First-principles data

When LiRbO2 (P6_3/mmc) is calculated with PBEsol, the average volume per atom is 13.9 Å3/atom.
We ran PBEsol on CuInGeS4 (I-4) (+1% biaxial strain in the (100) plane) and found that its energy relative to the unstrained structure is 0.869 meV atom⁻¹ and its half-trace of the in-plane stress tensor (compression negative) is 0.633 GPa.
When AuNi4 (R-3m) (at 2 GPa) is calculated with EAM (force field), the average volume per atom is 12.2 Å3/atom.
When WN2 (P-6m2) is calculated with WC, the average volume per atom is 9.5 Å3/atom. When WN2 (R-3m) is measured, the volume is 13.18 Å³/atom (diffraction).
We ran PBEsol on Au2RhSc (I4/mmm) and found that its compression modulus is 173 GPa.
We ran PBEsol on SnZnP2 (P-4m2) (-0.8% biaxial strain in the (001) plane) and found that its lowest optical phonon frequency at Γ (imaginary shown as negative) is 78.17 cm-1, its lattice thermal conductivity at 300 K, averaged over x, y and z is 48.16 W/m-K, its κ_lat ⊥ c at 300 K is 49.43 W/m-K, its c-axis lattice thermal conductivity at 300 K is 45.60 W/m-K and its Tr(κ_L)/3 at 300 K with zero isotopic mass variance is 57.59 W/m-K. Experiment gives unstrained SnZnP2 (I-42d) a thermal conductivity of 4.2 W/(m K) (polycrystal, 300 K, flash thermal diffusivity).
We ran HSE06 on orthorhombic SnS (Pnma) (+1.5% biaxial strain in the (001) plane) and found that its lowest optical phonon frequency at Γ (imaginary shown as negative) is 35.36 cm-1.
We ran PET-MAD-S 1.6 (machine-learned potential) on ZnBe3Se4 (P-43m) (+1.5% biaxial strain in the (110) plane, other dimensions held) and found that its energy relative to the unstrained structure is 4.612 meV atom⁻¹ and its half-trace of the in-plane stress tensor (compression negative) is 2.561 GPa.
When AlGa3N3P (P3m1) is calculated with r2SCAN, the average volume per atom is 13.2 Å3/atom.
We ran HSE06 on Zn4CsP2As (P4/mmm) and found that its compression modulus is 38 GPa.
When Ga7N2P4As (R3m) is calculated with PBEsol, the enthalpy of formation is -0.23 eV per atom.
When ZnCN2 (R-3m) is calculated with M05-2X, the theoretical electronic band gap is 6.44 eV. As measured, ZnCN2 (I-42d) has a band gap of 4.32 eV (indirect gap).
When Ba3CoN2O (P4/mmm) is calculated with PBEsol (remark: without LO-TO splitting), the highest phonon wavenumber at q = 0 (without LO–TO splitting) is 787 cm-1.
When Pd5MgAs (P4/mmm) is calculated with HSE06 (remark: without LO-TO splitting), the highest phonon wavenumber at q = 0 (without LO–TO splitting) is 243 cm-1.
We ran PBEsol on Zr3Y3Sb2As4 (P-1) and found that its compression modulus is 95 GPa.
When In2AuAgSe4 (I-4) is calculated with HSE06, the theoretical electronic band gap is 0.41 eV.
We ran r2SCAN on CdZn3S4 (Amm2) and found that its average volume per atom is 22.0 Å3/atom.
We ran r2SCAN+SOC on AgCsAsCl6 (C2) (+0.5% uniaxial strain along [001]) and found that its average volume per atom is 33.9 Å3/atom.
We ran PBEsol on GaIn2PSb2 (P-4m2) and found that its lowest optical phonon frequency at Γ (imaginary shown as negative) is 33.00 cm-1.
When In8PAs7 (R3m) is calculated with r2SCAN, the lowest optical phonon frequency at Γ (imaginary shown as negative) is 23.33 cm-1, the lattice thermal conductivity at 300 K, averaged over x, y and z is 21.24 W/m-K, the κ_lat ⊥ c at 300 K is 21.67 W/m-K, the c-axis lattice thermal conductivity at 300 K is 20.39 W/m-K and the Tr(κ_L)/3 at 300 K with zero isotopic mass variance is 21.28 W/m-K.
We ran r2SCAN on CdZn2Ti3 (Cmmm) and found that its density of states within about 0.4 eV of the Fermi energy is 0.569 states/eV per atom, its spin polarization ratio near the Fermi energy is 12.37 % and its maximum atom-resolved spin moment is 0.903 μB.
We ran PET-OMat-S (machine-learned potential) on LiBaSi (P6_3/mmc) (remark: doubtful: it relaxed to a cell whose proportions differ from the given one's by over 8%) and found that its average volume per atom is 28.7 Å3/atom.
When ZnLiAs (Cmc2_1) is calculated with PBEsol, the theoretical electronic band gap is 0.59 eV. As measured, ZnLiAs (F-43m) has a band gap of 1.51 eV.
When Zn4SeSPo2 (I-4) is calculated with r2SCAN (remark: without LO-TO splitting), the highest phonon wavenumber at q = 0 (without LO–TO splitting) is 279 cm-1.